PET-MAD-S 1.6 (machine-learned potential) predicts that TiHf3Se8 (C2/m) has a GH of 40.66 GPa and a Young's modulus E in the Hill approximation of 97.45 GPa.

PET-OMat-S+D3(BJ) (machine-learned potential) gives Al4PAs3 (R3m) a GH of 40.95 GPa, a Young's modulus E in the Hill approximation of 104.2 GPa, a second-order elastic constant C11 of 138.9 GPa, a second-order elastic constant C12 of 48.58 GPa, a second-order elastic constant C13 of 40.20 GPa and a second-order elastic constant C33 of 149.8 GPa.

SevenNet-l3i5 (machine-learned potential) predicts that InAuSr4N2 (Amm2) has a GH of 19.11 GPa, a Young's modulus E in the Hill approximation of 49.46 GPa, an isotropic Poisson ratio (VRH) of 0.294, a polycrystalline longitudinal sound velocity of 3.410 km s⁻¹, an isotropic aggregate VS of 1.841 km s⁻¹ and a Debye temperature (elastic) of 208.1 K.

PBE+D3(BJ) gives ScSbSe2Te (R3m) a GH of 26.47 GPa, a Young's modulus E in the Hill approximation of 65.30 GPa, a second-order elastic constant C11 of 85.80 GPa, a second-order elastic constant C12 of 24.16 GPa and a second-order elastic constant C13 of 22.93 GPa.

MACE-MPA-0 (machine-learned potential) gives tiemannite (mercuric selenide) (on the lattice of CdSe) a GH of 11.62 GPa, a Young's modulus E in the Hill approximation of 32.02 GPa, a second-order elastic constant C11 of 50.98 GPa, a second-order elastic constant C12 of 40.32 GPa, a second-order elastic constant C44 of 19.43 GPa and an isotropic Poisson ratio (VRH) of 0.378. In the lab, unstrained HgSe (F-43m) shows a shear modulus of 14.8 GPa (isotropic average of measured elastic constants), a C11 of 62.2 GPa (ultrasonic wave velocities), a C12 of 51.9 GPa, a C44 of 22.7 GPa (ultrasonic wave velocities) and a Poisson's ratio of 0.361 (isotropic average of measured elastic constants).

GGA-PBEsol predicts that HfO2 (Pa-3) has a GH of 107.9 GPa, a Young's modulus E in the Hill approximation of 284.1 GPa, a second-order elastic constant C11 of 423.2 GPa, a second-order elastic constant C12 of 176.5 GPa and a second-order elastic constant C44 of 98.63 GPa. As measured, HfO2 (P21/c) has a shear modulus of 109.2 GPa (powder, sonic resonance at room temperature). As measured, HfO2 (monoclinic, P21/c) has a Young's modulus of 240 GPa (298 K).

SevenNet-l3i5+D3(BJ) (machine-learned potential) predicts that bismuth trioxide (Bi2O3) (Fd-3m) has a GH of 20.09 GPa, a Young's modulus E in the Hill approximation of 52.07 GPa, a second-order elastic constant C11 of 63.07 GPa, a second-order elastic constant C12 of 32.16 GPa, a second-order elastic constant C44 of 23.95 GPa and an isotropic Poisson ratio (VRH) of 0.296. Experiment gives Bi2O3 (β (tetragonal)) a Young's modulus of 90 GPa (490 nm film on fused quartz, (021) oriented, nanoindentation).

DFT-LDA gives PbZnO2 (P4mm) a GH of 17.38 GPa, a Young's modulus E in the Hill approximation of 46.48 GPa, a second-order elastic constant C11 of 132.9 GPa, a second-order elastic constant C12 of 125.5 GPa and a second-order elastic constant C13 of 23.36 GPa.

GGA-PBE gives GeSnO4 (Cmmm) a GH of 98.71 GPa, a Young's modulus E in the Hill approximation of 252.0 GPa, an isotropic Poisson ratio (VRH) of 0.277, a polycrystalline longitudinal sound velocity of 7.104 km s⁻¹ and an isotropic aggregate VS of 3.948 km s⁻¹.

PET-OMat-S (machine-learned potential) predicts that CrZr2B2 (P4/mbm) (remark: not the ground state) has a GH of 112.7 GPa, a Young's modulus E in the Hill approximation of 277.2 GPa, a second-order elastic constant C11 of 278.1 GPa, a second-order elastic constant C12 of 128.0 GPa, a second-order elastic constant C13 of 98.81 GPa and a second-order elastic constant C33 of 330.8 GPa.

MACE-MPA-0 (machine-learned potential) gives TiZrLaKO6 (P2/m) a GH of 87.62 GPa and a Young's modulus E in the Hill approximation of 222.1 GPa.

EAM (force field) gives FeCoPt2 (Pmmm) a GH of 61.55 GPa, a Young's modulus E in the Hill approximation of 169.2 GPa, an isotropic Poisson ratio (VRH) of 0.374, a polycrystalline longitudinal sound velocity of 4.333 km s⁻¹, an isotropic aggregate VS of 1.942 km s⁻¹ and a Debye temperature (elastic) of 278.5 K.